orthorhombic Bi1 Rb1 Sr1 in Pnma, orthorhombic; DFT (r2SCAN); volume: 44.2 Å³/atom
cubic RbNbO3 (rubidium niobate) in I-43m, cubic; r2SCAN+rVV10; volume: 13.5 Å³/atom; vs measured: RbNbO3 (P-1): volume 17.24 Å³/atom (diffraction)
rhombohedral H6 Mg1 O6 Pt1 in R3, rhombohedral; r2SCAN+D3; volume: 7.8 Å³/atom
rhombohedral Cu3 Li2 Ni3 in R32, rhombohedral; DFT (r2SCAN); volume: 11.1 Å³/atom
monoclinic Ag1 Au1 F8 in C2/m, monoclinic; DFT-PBE; volume: 16.1 Å³/atom
Ba4Al4Sn19 in I-43m; r2SCAN+rVV10; volume: 31.7 Å³/atom
rhombohedral Fe1 In1 O4 Zn1 in R3m, rhombohedral; r2SCAN+U+rVV10; volume: 11.8 Å³/atom
trigonal Ca2 F4 Sb1 in P-3m1, trigonal; DFT (r2SCAN); volume: 17.0 Å³/atom
orthorhombic Be3 Cu2 Zr1 in Cmmm, orthorhombic; DFT (r2SCAN); volume: 11.6 Å³/atom
tetragonal Gd2 K1 N2 in I4/mmm, tetragonal; DFT (r2SCAN); volume: 22.1 Å³/atom
Li4Mg3V2N6 in C2/m; r2SCAN+rVV10; volume: 9.8 Å³/atom
hexagonal B1 Be1 Gd1 in P63/mmc, hexagonal; DFT (r2SCAN); volume: 14.6 Å³/atom
orthorhombic Cu1 Li2 Nb1 O4 in Cmcm, orthorhombic, treated as non-magnetic; DFT (r2SCAN); volume: 12.4 Å³/atom
rhombohedral Ga1 Nb3 Ti4 in R-3m, rhombohedral; DFT-PBE; volume: 17.1 Å³/atom
BaPb2I6 in P-6m2; HSE06+D3; volume: 44.3 Å³/atom
hexagonal S2 Ti1 V1 in P63/mmc, hexagonal; DFT (r2SCAN); volume: 15.1 Å³/atom